hexagonal-diamond Ge (P63/mmc), at 3 GPa | GGA-PBEsol | bulk modulus: 82 GPa [experimental value: Ge (Fd-3m) at ambient pressure: bulk modulus = 75.8 GPa]
Ba2Mg4Sb3As (Cm) | PET-OMAD-S (machine-learned potential) | bulk modulus: 39 GPa
cubic ordered Cs0.75K0.25Br (#221) | PET-OMAD-S (machine-learned potential) | bulk modulus: 13 GPa
tetragonal TaAlRu2 intermetallic (#123) | GGA-PBEsol | bulk modulus: 247 GPa
cubic LiIrGa2 intermetallic (#225) | PET-OMAD-S (machine-learned potential) | bulk modulus: 128 GPa
SnSi3 (P3m1) | GGA-PBEsol | bulk modulus: 74 GPa
trigonal As1 Ga2 In1 P2 (#156) | GGA-PBEsol | bulk modulus: 72 GPa
zincblende AlAs (#216), +1.5% strain applied along the [001] axis | GGA-PBEsol | bulk modulus: 71 GPa [experimental value: unstrained AlAs (zincblende, F-43m): bulk modulus = 77 GPa]
trigonal indium aluminum nitride InAl2N3 (#156), (0001)-plane biaxial strain: +1.5% | GGA-PBEsol | bulk modulus: 158 GPa
C14 SrMg2 (#194) | PET-OMAD-S (machine-learned potential) | bulk modulus: 24 GPa
tetragonal lithium gallium selenide LiGaSe2 (#122) | PET-OMAD-S (machine-learned potential) | bulk modulus: 37 GPa
MgTiS3 (R-3) | PET-OMAD-S (machine-learned potential) | bulk modulus: 77 GPa
hexagonal HfB2, at p = 10 GPa | DFT-LDA | bulk modulus: 317 GPa [experimental value: HfB2 (P6/mmm) at ambient pressure: bulk modulus = 210 GPa (298 K, derived from measured Young's and shear moduli; common value for TiB2, ZrB2 and HfB2)]
hexagonal Be (#194) | PET-OMAD-S (machine-learned potential) | bulk modulus: 119 GPa [experimental value: bulk modulus = 110 GPa (hcp, 298 K, annealed)]
cubic ordered HgTe0.25S0.75 (#215) | PET-OMAD-S (machine-learned potential) | bulk modulus: 52 GPa
brucite MgH2O2 (P-3m1) | PBE+D3(BJ) | bulk modulus: 57 GPa [experimental value: bulk modulus = 36.7 GPa (brucite (CdI2-type, trigonal), single crystal, 300 K, Brillouin spectroscopy)]
trigonal C2 Ge1 W1 (#156) | GGA-PBEsol | bulk modulus: 206 GPa
rocksalt CaSe (#225), at p = 1 GPa | GGA-PBEsol | bulk modulus: 56 GPa [experimental value: CaSe (Fm-3m) at ambient pressure: bulk modulus = 52 GPa (298 K, isothermal)]
AlB2-type ZrB2 | GGA-PBEsol | bulk modulus: 250 GPa [experimental value: bulk modulus = 240.1 GPa (single crystal, 300 K, rectangular parallelepiped resonance)]
rhombohedral As1 Ga1 P1 Tl1 (#160) | GGA-PBEsol | bulk modulus: 61 GPa
rock-salt ScS (Fm-3m) | DFT-LDA | bulk modulus: 119 GPa
cubic magnesium silver gold antimonide Mg4Ag3AuSb4 (#215) | PET-OMAD-S (machine-learned potential) | bulk modulus: 64 GPa
cubic hafnium platinum silicide HfPtSi (#216) | GGA-PBEsol | bulk modulus: 177 GPa
B1 LiH | PET-OMAD-S (machine-learned potential) | bulk modulus: 37 GPa [experimental value: bulk modulus = 33.7 GPa]